Computed values

r²SCAN predicts that the chromium manganese boride CrMnB3 (Cmcm) has a formation enthalpy of -0.40 eV per atom.
r2SCAN+U+rVV10 predicts that Ni3Fe2(SeO3)6·2H2O (P-1) has a density of 4.35 g/cm3 and an energy above the lowest-energy combination of other phases of -9 meV/atom.
r2SCAN+U gives Mn2O(PO4) (C2/c) a calculated minimum direct band gap of 0.90 eV.
r2SCAN+rVV10 gives Sr2P2S6 (P21/c) an average volume per atom of 23.6 Å³ per atom.
r2SCAN+DMFT at 600 K with a fixed double counting predicts that the gadolinium iron silicide GdFeSi (P4/nmm) has a relative DMFT spectral weight of the magnetic ions at the poorer gap edge (taken as 0 for no gap or a gap set by a wide band) of 0.00 % and a mean persistent Fe moment (DMFT) of 1.03 Bohr magnetons.
r²SCAN gives the (110) surface of NaScSi2O6 pyroxene a surface energy of 0.97 J/m2.
r²SCAN gives the (001) surface of stannite-type Cu2ZnGeS4 (remark: may be polar) a surface energy of 1.30 J/m2.
r2SCAN+DMFT at 600 K with a fixed double counting gives intermetallic Mn2Ga3 (P4/m) a relative DMFT spectral weight of the magnetic ions at the poorer gap edge (taken as 0 for no gap or a gap set by a wide band) of 0.00 % and a mean persistent Mn moment (DMFT) of 2.80 Bohr magnetons.
r2SCAN+U gives the aluminum vanadium oxide Al2VO5 (C2/c) (remark: the magnetic order is undecided) a highest magnetic moment on any atom of 0.78 Bohr magnetons, a volume magnetization μ0M of 0.00 T and an E(lowest non-FM order) − E(FM) of 0.0 meV per magnetic atom.
r2SCAN+rVV10 gives BaBi2W2Mo2O16 (C2/c) (NSP calculation) an elastic shear modulus of 27.1 GPa and an elastic modulus (E) of 68.7 GPa.
r²SCAN gives the palladium lead arsenide Pd5PbAs (P4/mmm) an elastic shear modulus of 35 GPa and an elastic modulus (E) of 96.8 GPa.
r2SCAN+rVV10 predicts that As2S5 (Fdd2) has an elastic shear modulus of 7 GPa and an elastic modulus (E) of 17 GPa.
r²SCAN gives perovskite BaUS3 a highest magnetic moment on any atom of 1.90 Bohr magnetons, a volume magnetization μ0M of 0.16 T and an E(lowest non-FM order) − E(FM) of 11 meV per magnetic atom.
G0W0 with the Bethe-Salpeter equation (from r2SCAN) predicts that the calcium zinc oxide Ca2ZnO3 (Cmc21) has a lowest direct exciton energy (G0W0+BSE) of 4.37 eV and a lowest singlet exciton binding energy based on G0W0 quasiparticle energies of 0.418 eV.
derived from diffusion Monte Carlo on cohesion (with LDA's fixed nodes) and from the RPA on formation and cohesion (on r2SCAN's orbitals) gives MgCN2 (R-3m) a cohesive-energy deficit in the random-phase approximation (RPA) of 0.27 eV per atom.
HSE predicts that the lithium cobalt chromium oxide LiCoCrO4 (Imma) has a formation enthalpy of -1.79 eV per atom.
LDA against the same mixture relaxed again predicts that intermetallic TiRu3Be8 (P3m1) (compare: mixture) has an E(compound) − E(competing-phase mixture) in DFT-LDA of 31 meV/atom.
r2SCAN+U predicts that the (11-1) surface of wolframite-type MnMoO4 has a surface energy of 0.69 J/m2.
HSE gives the rubidium selenide Rb2Se2 (P-62m) a calculated minimum direct band gap of 2.19 eV.
r²SCAN predicts that the hafnium tungsten nitride Hf3WN4 (Pm-3m) (NSP calculation) has an elastic shear modulus of 138 GPa and an elastic modulus (E) of 359 GPa.
r²SCAN gives Sr2CaUO6 (P21/c) an elastic shear modulus of 52 GPa and an elastic modulus (E) of 134 GPa.
r²SCAN gives monoclinic Cu2SiS3 (Cc) a B0 of 89 GPa.
As measured, SrTiO3 (Pm-3m) has a formation enthalpy of -397 kcal/mol, or -3.44 eV/atom (perovskite, 298 K). r²SCAN predicts that cubic SrTiO3 has a formation enthalpy of -3.45 eV per atom.
r2SCAN+U gives Fe2Ge3O8 (C2/m) a formation enthalpy of -1.77 eV per atom.
Experimentally, HoTiSi (P4/nmm) has an ordered moment of 9.4 μB (for Ho, 2 K, neutron powder diffraction). r²SCAN gives HoTiSi (P4/nmm) (remark: 4f moments left out) a highest magnetic moment on any atom of 0.68 Bohr magnetons, a volume magnetization μ0M of 0.09 T, a Fermi-level spin polarization magnitude of 29 % and an E(lowest non-FM order) − E(FM) of 7 meV per magnetic atom.
r²SCAN gives Mg2SbN3 (C2/m) a calculated electronic band gap of 2.80 eV.
r²SCAN gives intermetallic Ca3Ga5 (Cmcm) an αV/3 at 300 K (r2SCAN, full QHA) of 18.7 ppm/°C, a proportion of the positive part of the thermal expansion coefficient α at 300 K cancelled by phonons with Grüneisen parameter γ < 0, from the r2SCAN functional of 0.00 %, a lowest linear thermal expansion coefficient in any direction at 300 K (r2SCAN) of 14.9 ppm/°C and a maximum coefficient of linear thermal expansion in any direction at 300 K (r2SCAN) of 19.5 ppm/°C.
HSE gives CuInTeS (I212121) a formation enthalpy of -0.49 eV per atom.
r2SCAN+rVV10 predicts that double perovskite Ba2ScSbO6 has a B0 of 159 GPa.
a photovoltaic cell's simulation (drift-diffusion, with HSE06's gap and AMSET on r2SCAN's bands) predicts that CuGa3As2Se2 (P-4m2) has a monochromatic cell efficiency η at 520 nm of 21.9 %, a FF (laser, λ = 520 nm) of 78 %, a short-circuit current per unit incident power under 520 nm laser illumination of 415 mA/W and a PV cell open circuit voltage under laser light (λ = 520 nm) of 0.68 V.
PBEsol+DMFT at 600 K with a fixed double counting, paramagnetic gives intermetallic Mn7Fe (Fm-3m) an Eg (DMFT, paramagnetic) of 0.0 eV, a largest equal-time local moment along one axis in DMFT of 3.41 Bohr magnetons and a long-lived local magnetic moment (DMFT) of 3.13 Bohr magnetons.
r²SCAN predicts that intermetallic Fe3GaSn2 (P6/mmm) has a formation enthalpy of 0.00 eV per atom.